Calculated properties

La2PbHO (I-4m2, tetragonal) by r²SCAN+rVV10 -> B0 70 GPa
Hf2Zr2C3O (R-3m, rhombohedral) by r²SCAN -> B0 225 GPa
Cu2ZnSnS4 (I-4) by r²SCAN -> B0 77 GPa [measured: bulk modulus 74 GPa (ordered kesterite, 300 K, high-pressure powder XRD)]
LiCa3Si2N5 (C2/c, monoclinic) by r²SCAN -> B0 115 GPa
Ni2Mn3O8 (P6_3mc, hexagonal) by r²SCAN+U+rVV10 -> B0 176 GPa
SnSb2Te3 (P3m1, trigonal) by r²SCAN+rVV10 -> B0 37 GPa
Ba3Ge2P4 (P2_1/c, monoclinic) by r²SCAN+rVV10 -> B0 47 GPa
CuCdGaS3 (Cm, monoclinic) by r²SCAN+rVV10 -> B0 78 GPa
Li4CrSbO6 (C2) by r²SCAN+U -> B0 110 GPa
Tl3AsO4 (P6_3, hexagonal) by r²SCAN -> B0 11 GPa
GeNb2O6 (Cc, monoclinic) by r²SCAN+rVV10 -> B0 114 GPa
BaV2O6 (Pbcn) by r²SCAN -> B0 81 GPa [measured: BaV2O6 (C222): bulk modulus 50 GPa (powder X-ray diffraction in a diamond anvil cell below 4 GPa)]
HgInAsSe (R3m, rhombohedral) by r²SCAN+rVV10 -> B0 56 GPa
Sr2GeO4 (P-3m1, trigonal) by r²SCAN -> B0 72 GPa
Co3Sn2S2 (R-3m) by r²SCAN -> B0 113 GPa
MoTeSe (P6_3mc, hexagonal) by r²SCAN+rVV10 -> B0 46 GPa
BaTiOF4 (Pbcm) by r²SCAN -> B0 61 GPa
CuCd2InSe4 (I-42m) by r²SCAN -> B0 56 GPa
Zr2NiGe2 (C2/m, monoclinic) by r²SCAN -> B0 151 GPa
MnIrSi (Pnma) by r²SCAN -> B0 181 GPa
TaMo7 (C2/m) by r²SCAN -> B0 265 GPa
Zr4ON3 (Cmmm, orthorhombic) by r²SCAN -> B0 239 GPa
Sc3Au4Ga7 (C2/m, monoclinic) by r²SCAN -> B0 106 GPa
Hf4TaC4 (I4/m, tetragonal) by r²SCAN -> B0 219 GPa